DFT results

formula & symmetry & functional & result & expt. \\
\hline
Cs$_{2}$LiTlF$_{6}$ & No. 225 & hybrid DFT (HSE06) & computed smallest direct band-gap energy E$_{g}$,dir 5.45 eV & - \\
WRb2Br6Cl & I41/amd, tetragonal & hybrid DFT (HSE06) & computed smallest direct band-gap energy E$_{g}$,dir 1.23 eV & - \\
rhombohedral CsPbF$_{3}$ & - & hybrid DFT (HSE06) & computed smallest direct band-gap energy E$_{g}$,dir 4.83 eV & - \\
CsCuH$_{2}$ & No. 227 & DFT (r2SCAN) & computed smallest direct band-gap energy E$_{g}$,dir 2.09 eV & - \\
LuAlO3 & Pnma & hybrid DFT (HSE06) & computed smallest direct band-gap energy E$_{g}$,dir 7.74 eV; calculated density 8.36 g/cm3 & density 8.34 g/cm³ (perovskite, single crystal) \\
KBeP & P63/mmc & r2SCAN+rVV10 & computed smallest direct band-gap energy E$_{g}$,dir 1.60 eV & - \\
Sb$_{2}$O$_{3}$ & No. 137 & hybrid DFT (HSE06) & computed smallest direct band-gap energy E$_{g}$,dir 2.92 eV & Sb2O3 (Pccn): optical gap 3.32 eV (taking the transition as direct, at an unstated temperature, by diffuse reflectance, on a powder) \\
ordered Cs$_{0.5}$Rb$_{1.5}$O & No. 115 & hybrid DFT (HSE06) & computed smallest direct band-gap energy E$_{g}$,dir 2.81 eV & - \\
BiBeI$_{4}$ & No. 89 & hybrid DFT (HSE06) & computed smallest direct band-gap energy E$_{g}$,dir 1.33 eV; computed band gap with SOC 0.84 eV & - \\
Li$_{7}$N$_{2}$Cl & No. 166 & r2SCANh & computed smallest direct band-gap energy E$_{g}$,dir 2.67 eV; calculated density 1.59 g/cm3; decomposition energy (negative if stable) 1 meV atom⁻¹ & - \\
Cs3LaBi2 & Ibam & hybrid DFT (HSE06) & computed smallest direct band-gap energy E$_{g}$,dir 1.09 eV & - \\
Li$_{2}$BeOF$_{2}$ & No. 160 & PBE0 & computed smallest direct band-gap energy E$_{g}$,dir 10.15 eV; calculated density 2.84 g/cm3; decomposition energy (negative if stable) 25 meV atom⁻¹ & - \\